r2SCAN gives InAl4BiSb4 [Cm] a frequency of the lowest Γ-point optical mode (negative values denote imaginary frequencies) of 44.20 cm-1.
optPBE-vdW gives NaCl-type GaTe an average DOS within approximately ±0.2 eV of the Fermi level of 0.455 states/eV per atom and a Fermi-surface average of v_F of 10.14 10⁵ m/s.
PBEsol predicts that Au₃PdTa₂ [P4mm] has a frequency of the lowest Γ-point optical mode (negative values denote imaginary frequencies) of 73.24 cm-1.
HSE06 gives Cd₇MgSSe₇ [P3m1] ((0001) in-plane biaxial strain of -0.5%) a calculated smallest direct gap of 1.671 eV, a ΔE vs. the undeformed cell of 0.380 meV/atom and a mean in-plane stress σ_∥ (positive = tensile) of -0.433 GPa.
SevenNet-l3i5 (machine-learned potential) predicts that D1a MoNi₄ has a maximum phonon frequency at Γ (simulation cell) of 250.5 cm-1.
Measurements on B2BaHfO6 (R3c) find a volume of 13.00 Å³/atom (295 K, diffraction). PET-MAD-S 1.6 (machine-learned potential) gives B₂BaHfO₆ [R3̄] an average volume per atom of 13.0 Å³/atom.
PET-OMAD-S (machine-learned potential) predicts that InGa3Al2N6 [Cm] has an E_form of -0.76 eV atom⁻¹.
PBEsol predicts that Cs3KAu2P2 [Pm] (on the lattice of Cs3KAg2P2) (remark: doubtful) has a low-frequency dielectric constant of 14.1.
r2SCAN predicts that AgCa₂In [P4/mmm] has an E_form of -0.41 eV atom⁻¹.
LDA gives In3GaP3As [Pm] a calculated energy gap of 0.21 eV.
r²SCAN+SOC gives B₅Ga₂N₆P [R3m] an average DOS within approximately ±0.4 eV of the Fermi level of 0.032 states/eV per atom.
r2SCAN predicts that MnSnZn [P4/nmm] (in the unit cell of MnZnGe) has a frequency of the lowest Γ-point optical mode (negative values denote imaginary frequencies) of 97.28 cm-1.
r2SCAN predicts that CaAuF5 [P-1] has a frequency of the lowest Γ-point optical mode (negative values denote imaginary frequencies) of 62.25 cm-1, an orientationally averaged electronic relative permittivity ε_r,∞ of 2.268 and an orientationally averaged refractive index in the long-wavelength limit of 1.506.
HSE06 predicts that MnTa₃ [P4/mmm] has a calculated energy gap of 0.00 eV.
PBEsol predicts that B₂In₂PSb₃ [P3m1] (remark: without LO-TO splitting) has a highest-frequency Γ mode without LO–TO splitting of 634 cm-1.
PBEsol predicts that BaTiNb2O8 [P-3m1] (+3% uniaxial strain along [11-20]) has a calculated smallest direct gap of 2.942 eV.
PBEsol predicts that Ga4AlAs5 [I-4] has a bulk modulus of 70 GPa.
r²SCAN+rVV10 predicts that SnGe4 [Imma] has an average DOS within approximately ±0.2 eV of the Fermi level of 0.027 states/eV per atom.
PBEsol gives HfPt₅ [Cmmm] an average DOS within approximately ±0.2 eV of the Fermi level of 0.726 states/eV per atom, an arithmetic mean of the Voigt and Reuss shear moduli of 96.76 GPa, an aggregate Young's modulus Y (VRH) of 258.3 GPa, an isotropic Poisson ratio (VRH) of 0.335, a polycrystalline longitudinal elastic wave velocity v_l of 4.362 km s⁻¹ and a speed of sound (shear waves, polycrystal) of 2.174 km s⁻¹.
LAK gives MgNSSc [P4/mmm] an E_form of -1.50 eV atom⁻¹.
PBEsol predicts that C₄HfNb₂Ta [P2/m] has an average volume per atom of 11.3 Å³/atom.
MACE-MPA-0 (machine-learned potential) gives SrB2C2 [P4/mbm] an E_form of -0.33 eV atom⁻¹.
SCAN+rVV10 gives BrCl₅Ge₂Sr [Cm] (remark: doubtful: the cells may differ in a second way, such as a distortion that only some of them made, so their differences needn't come from the stated change) an E_form of -1.50 eV atom⁻¹.
HISS predicts that VPdNi2Ge2 [P4mm] (at 15 GPa) has an average DOS within approximately ±0.2 eV of the Fermi level of 0.379 states/eV per atom.